Ru4Rh3Co (Pm), +1.6% biaxial strain in the (001) plane, other dimensions held; PBEsol; mean nearest-neighbour (NN) spacing 2.608 Å; shortest Co–X distance (X in the first shell) 2.582 Å; longest Co–neighbour distance in the first coordination sphere 2.751 Å
CoAu2CuSn4 (P3m1); PET-OMat-S (machine-learned potential) (remark: without LO-TO splitting); top zone-centre optical mode 230 1/cm
beta-PbO (Pbcm), at 3 GPa; rev-vdW-DF2; mean atomic volume 17.9 Å³/atom; vs lab value: PbO (Pbcm) at ambient pressure: volume = 19.30 Å³/atom (diffraction)
M'-YTaO4 (P2/c), +2.4% shear strain between [010] and [001]; r2SCAN; CBM effective mass 1.72 m_0
W2RuB2 (P4/mbm); PBEsol; mean atomic volume 11.1 Å³/atom
Ni3Ag2In (C2); PBEsol+DMFT; largest long-lived d-shell local moment in the paramagnetic state 0.275 μB; instantaneous d-shell moment (maximum over sites) 0.994 μB; quasiparticle mass enhancement 1.978
C6H8N2O2 (P21/c), at 1 GPa; HSE12s; calculated energy band gap 3.18 eV
Cu2Te2Se (C2/m); BEEF-vdW; mean atomic volume 23.3 Å³/atom